When V2Mo4Co7 intermetallic (R-3m) is calculated with PBE, the ΔE_f is -0.1 eV per atom.
We ran PBEsol on GeNiPdSi (Pmc21) and found that its ΔE_f is -0.5 eV per atom.
We ran rSCAN on the iridium vanadium oxide IrV3O6 (R3m) (remark: doubtful: it includes the strain energy of another functional's geometry) and found that its ΔE_f is -1.6 eV per atom.
We ran r2SCAN on Ir2PtPdSi4 (Pm) and found that its ΔE_f is -0.7 eV per atom.
When the hafnium zirconium aluminum nitride HfZrAlN3 (P3m1) is calculated with LDA (remark: doubtful: it includes the strain energy of another functional's geometry), the ΔE_f is -1.8 eV per atom.
We ran WC on spinel zinc gallium oxide (Fd-3m) (remark: doubtful: it includes the strain energy of another functional's geometry) and found that its ΔE_f is -1.9 eV per atom.
We ran PET-MAD-S 1.6 (machine-learned potential) on LiS2Sb (R3m) and found that its ΔE_f is -0.7 eV per atom.
When Pd4GeSi3 (R3) is calculated with PBEsol, the ΔE_f is -0.4 eV per atom.
We ran PBEsol on the lanthanum iron aluminum oxide La2FeAlO6 (P4/mmm) and found that its ΔE_f is -3.0 eV per atom.
We ran r2SCAN on ordered Sn0.5Si0.5O2 (P2) (remark: doubtful: it includes the strain energy of another functional's geometry) and found that its ΔE_f is -2.3 eV per atom.
When tantalum(IV) selenide (TaSe2) (P63/mmc) is calculated with SevenNet-l3i5 (machine-learned potential) (remark: doubtful: it includes the strain energy of another functional's geometry), the ΔE_f is -0.8 eV per atom.
When ordered PbS0.5Se0.5 (P4/mmm) is calculated with LDA, the ΔE_f is -0.6 eV per atom.
When the barium scandium niobium oxide Ba2ScNbO6 (P4/mmm) is calculated with MACE-MPA-0 (machine-learned potential), the ΔE_f is -3.2 eV per atom.
When the iron niobium telluride FeNbTe4 (Pm) is calculated with rev-vdW-DF2, the ΔE_f is -0.3 eV per atom.
When C2N2NbTi5 (C2) is calculated with r2SCAN, the ΔE_f is -1.2 eV per atom.
We ran optB88-vdW on GeSSe (P3m1) and found that its ΔE_f is -0.2 eV per atom.
We ran AM05 on ordered TlCl0.5Br0.5 (P4mm) (remark: doubtful: it includes the strain energy of another functional's geometry) and found that its ΔE_f is -0.8 eV per atom.
We ran PBE on L21 AlCo2Fe (remark: doubtful: it includes the strain energy of another functional's geometry) and found that its ΔE_f is -0.4 eV per atom. Measurements on AlCo2Fe (alloy, Pm-3m) find a formation enthalpy of -90 kJ/mol (298 K, high-temperature direct synthesis calorimetry).
We ran PBE+D3 on Bi6S2Se3Te4 (Cm) and found that its ΔE_f is -0.3 eV per atom.
When the yttrium lutetium oxide YLuO3 (P3m1) is calculated with PBE, the ΔE_f is -3.6 eV per atom.
When beryllium selenate (BeSeO4) (I-4) is calculated with PBEsol, the ΔE_f is -1.4 eV per atom. In the lab, BeSeO4 (phase not stated) shows a formation enthalpy of -890.36 kJ/mol, or -1.538 eV/atom (298.15 K).
We ran rev-vdW-DF2 on chromium disulfide (CrS2) (I-42d) and found that its ΔE_f is -0.4 eV per atom.
We ran MACE-MPA-0 (machine-learned potential) on Ge2NbSb (P3m1) (remark: doubtful: it includes the strain energy of another functional's geometry) and found that its ΔE_f is 0.2 eV per atom.
When ordered Ba0.5Sr0.5PbO3 (P4/mmm) is calculated with PBE, the ΔE_f is -1.6 eV per atom.
When ordered GaSb0.25As0.75 (P3m1) is calculated with PBEsol, the ΔE_f is -0.2 eV per atom.
We ran r2SCAN+rVV10 on N2P2Si3 (P21/m) (remark: doubtful: it includes the strain energy of another functional's geometry) and found that its ΔE_f is -0.5 eV per atom.
When the yttrium aluminum nitride YAlN2 (C2/m) is calculated with r2SCAN, the ΔE_f is -1.4 eV per atom.
We ran PET-OMat-S (machine-learned potential) on the silver gallium arsenide AgGa2As2 (Cmmm) and found that its ΔE_f is 0.1 eV per atom.
We ran PBE on VMnAg5 intermetallic (Cm) (remark: not the ground state; doubtful: it includes the strain energy of another functional's geometry) and found that its ΔE_f is 0.3 eV per atom.
We ran PBE on the niobium cobalt silicide Nb9Co4Si (I4/mcm) and found that its ΔE_f is -0.2 eV per atom.
We ran PBE on ordered Sr0.5Ca0.5TiO3 (I-42m) and found that its ΔE_f is -3.1 eV per atom.
When ordered InP0.25As0.75 (Amm2) is calculated with LDA, the ΔE_f is -0.2 eV per atom.